BaPtPdIn2 [P4/nmm] | PET-MAD-S 1.6 (machine-learned potential) | average volume per atom: 24.6 Å³/atom
BiSF [P3m1] | HSE06+D3 (remark: doubtful: it relaxed to a cell whose proportions differ from the given one's by over 8%) | average volume per atom: 21.4 Å³/atom
Ta3Au2 [I4/mmm] | EAM (force field) (remark: doubtful: it relaxed to a cell whose proportions differ from the given one's by over 8%) | average volume per atom: 18.2 Å³/atom
MgSn2O3 [Pmmn] | rVV10 | average volume per atom: 18.4 Å³/atom
Mn2AlZn [P4/mmm] | MACE-MPA-0 (machine-learned potential) | average volume per atom: 13.3 Å³/atom
Hf3Au4 [I4/mmm] | DFT (PBEsol) | average volume per atom: 18.5 Å³/atom
AgBi3O4Br2 [Amm2] | DFT (PBEsol) | average volume per atom: 18.9 Å³/atom
Ir3Se2Te4 [C2/m] | r2SCAN meta-GGA | average volume per atom: 22.6 Å³/atom
MoBiO4 [Pnc2] | DFT (PBEsol) | average volume per atom: 13.0 Å³/atom
LuNiGa2 [Cmcm] | HISS | average volume per atom: 16.3 Å³/atom
CdAlBiTe [R3m] | DFT (PBEsol) | average volume per atom: 32.8 Å³/atom
Ga2Al2PAs3 [Pmm2] | r²SCAN+D3(BJ) | average volume per atom: 22.0 Å³/atom
Y2Rh3Si [P63/mmc] | r2SCAN meta-GGA | average volume per atom: 17.2 Å³/atom
anti-K2NiF4-type Ca4As2O | r2SCAN meta-GGA | average volume per atom: 22.8 Å³/atom
V5Al2 [C2/m] | r2SCAN meta-GGA | average volume per atom: 13.9 Å³/atom
Ti2Mo3 [R-3m] | r²SCAN+SOC | average volume per atom: 15.7 Å³/atom
Ca2BiPO6 [Cmc21] | r2SCAN meta-GGA | average volume per atom: 14.1 Å³/atom
Ba2ScSnO6 [P4/mmm] | SevenNet-l3i5 (machine-learned potential) | average volume per atom: 14.8 Å³/atom
CaRhBi [Pnma] | r2SCAN meta-GGA | average volume per atom: 23.1 Å³/atom
Sc3RuGa2Al2Zn [Amm2] | PET-MAD-S 1.6 (machine-learned potential) | average volume per atom: 17.3 Å³/atom
Ca2Cu2Ga [C2/c] | DFT (PBEsol) | average volume per atom: 19.9 Å³/atom
Sb3AsP12 [R3m] | rev-vdW-DF2 | average volume per atom: 21.4 Å³/atom
Ca2Ti2SO5 [Fmm2] | MACE-MPA-0 (machine-learned potential) | average volume per atom: 14.4 Å³/atom
Ga4P2NSb [Cm] | DFT (PBEsol) | average volume per atom: 19.7 Å³/atom
Pt8ZnIn5Ga2 [Amm2] | r2SCAN meta-GGA | average volume per atom: 16.7 Å³/atom
GeTiTe3 [R-3] | DFT-LDA | average volume per atom: 26.1 Å³/atom
CaTiF6 [C2/m] | SevenNet-l3i5 (machine-learned potential) | average volume per atom: 18.1 Å³/atom [experiment: CaTiF6 (R-3m): volume 16.99 Å³/atom (diffraction)]
ordered Hf0.75Ti0.25NiSi [P-43m] | DFT (PBEsol) | average volume per atom: 15.2 Å³/atom
Cs4IrRhBr10 [I4/mmm] | DFT (PBEsol) | average volume per atom: 35.9 Å³/atom
Mg4NiCu [P4/mcc] | r2SCAN meta-GGA | average volume per atom: 17.3 Å³/atom
FeZn2Al6 [P-62m] | r2SCAN meta-GGA | average volume per atom: 14.5 Å³/atom
NaZn2GaO4 [I-42m] | HSE06 hybrid DFT | average volume per atom: 12.4 Å³/atom